{"compound": "SnTiSe4", "space_group": "P-42c", "method": "DFT-PBEsol", "V/N [Å³ per atom]": 28.2}
{"compound": "Te2AsPCl2", "space_group": "Cm", "method": "rVV10", "electron effective mass m* [mₑ]": 0.24}
{"compound": "Sr3C (strontium carbide)", "space_group": "Cmme", "method": "DFT-r2SCAN", "V/N [Å³ per atom]": 37.0}
{"compound": "Cd2Zn3Te5", "space_group": "I-4m2", "method": "PET-OMat-S (machine-learned potential)", "modulus of rigidity (Hill average) [GPa]": 18.12, "VRH Young's modulus [GPa]": 47.10, "elastic modulus C11 [GPa]": 67.19, "elastic modulus C12 [GPa]": 18.03, "elastic modulus C13 [GPa]": 31.84, "elastic modulus C33 [GPa]": 55.20}
{"compound": "ZnHg2STe2", "space_group": "I-4m2", "method": "DFT-HSE06", "theoretical lowest direct band-gap energy E_dir [eV]": 0.629}
{"compound": "ordered YTa0.5Nb0.5Sn", "space_group": "P-4m2", "method": "DFT-HSE06", "V/N [Å³ per atom]": 23.8}
{"compound": "InGaAlSb3 (indium gallium aluminum antimonide)", "space_group": "Cm", "method": "GW (G0W0 from r2SCAN)", "remark": "doubtful: the k-mesh, or the interpolation on it, may be too coarse", "theoretical lowest direct band-gap energy E_dir [eV]": 1.148}
{"compound": "Pb4H6Cl10Si4", "space_group": "P-1", "system": "-2.4% uniaxial strain along [100]", "method": "r2SCAN+D3(BJ)", "elastic strain energy [meV/atom]": 0.736, "uniaxial tensile stress (negative in compression) [GPa]": -0.386}
{"compound": "CaPdP (calcium palladium phosphide)", "space_group": "P6_3/mmc", "system": "-1% biaxial strain in the (10-10) plane", "method": "rMS-RPBEl", "V/N [Å³ per atom]": 20.2}
{"compound": "V-Zn-Ga compound VZnGa2", "space_group": "I-4m2", "system": "-1.2% uniaxial strain along [001]", "method": "LAK", "D(E) averaged from about 0.2 eV below to about 0.2 eV above EF [states/eV per atom]": 0.447, "average Fermi velocity [10⁵ m/s]": 4.149}
{"compound": "Tl2SiS3", "space_group": "C2/m", "method": "DFT-PBEsol", "remark": "without LO-TO splitting", "highest optical phonon frequency at Γ [cm⁻¹]": 552}
{"compound": "PtHf2S2Se4", "space_group": "Cm", "system": "+2% uniaxial strain along [001]", "method": "HSE06+D3(BJ)", "electron effective mass m* [mₑ]": 1.45}
{"compound": "Mn4NO", "space_group": "I4_1md", "method": "DFT-HSE06", "remark": "not the ground state; doubtful: it includes the strain energy of another functional's geometry", "formation energy per atom [eV atom⁻¹]": -0.04}
{"compound": "V2IrNi2Si4 (vanadium iridium nickel silicide)", "space_group": "P3m1", "system": "+1% uniaxial strain along [0001]", "method": "PBEsol+DMFT", "maximum PM-phase persistent d-shell moment [μB]": 0.788, "max. instantaneous d moment [μB]": 2.092, "mass enhancement m*/m": 1.584}
{"compound": "RuWO4 (ruthenium tungsten oxide)", "space_group": "I4_1md", "method": "SevenNet-0 (machine-learned potential)", "V/N [Å³ per atom]": 11.5}
{"compound": "TiVGe (titanium vanadium germanide)", "space_group": "I4/mmm", "method": "OFR2", "remark": "doubtful: it includes the strain energy of another functional's geometry", "formation energy per atom [eV atom⁻¹]": -0.60}
{"compound": "Hf-Rh compound HfRh", "space_group": "P4/mmm", "system": "on the lattice of TaRh", "method": "DFT-PBEsol", "D(E) averaged from about 0.2 eV below to about 0.2 eV above EF [states/eV per atom]": 0.853, "average Fermi velocity [10⁵ m/s]": 6.036, "modulus of rigidity (Hill average) [GPa]": 54.14, "VRH Young's modulus [GPa]": 152.2, "elastic modulus C12 [GPa]": 162.1, "elastic modulus C13 [GPa]": 230.0}
{"compound": "ordered Ga0.75Al0.25P0.25As0.75", "space_group": "P3m1", "method": "DFT-HSE06", "theoretical VBM–CBM gap [eV]": 1.70}
{"compound": "Sr-Au-In compound SrAu4In2", "space_group": "I4/mmm", "method": "N12", "D(E) averaged from about 0.2 eV below to about 0.2 eV above EF [states/eV per atom]": 0.306}
{"compound": "AgGaTe2", "space_group": "I4/mcm", "method": "vdW-DF-cx", "D(E) averaged from about 0.2 eV below to about 0.2 eV above EF [states/eV per atom]": 0.198}
{"compound": "AlGaS3 (aluminum gallium sulfide)", "space_group": "Pmm2", "system": "on the lattice of AlGaSe3", "method": "DFT-r2SCAN", "theoretical VBM–CBM gap [eV]": 1.96}
{"compound": "C7H8N4S", "space_group": "P21", "method": "rVV10", "remark": "doubtful: the cell isn't fully relaxed", "V/N [Å³ per atom]": 10.0, "observed": "volume = 10.49 Å³/atom (296 K, diffraction)"}
{"compound": "PbZn2SnS4 (lead zinc tin sulfide)", "space_group": "Pmmm", "method": "DFT-HSE06", "theoretical VBM–CBM gap [eV]": 0.00}
{"compound": "Mg3Nb2O8 (magnesium niobium oxide)", "space_group": "C2/m", "system": "-3% uniaxial strain along [100]", "method": "DFT-PBEsol", "V/N [Å³ per atom]": 11.7}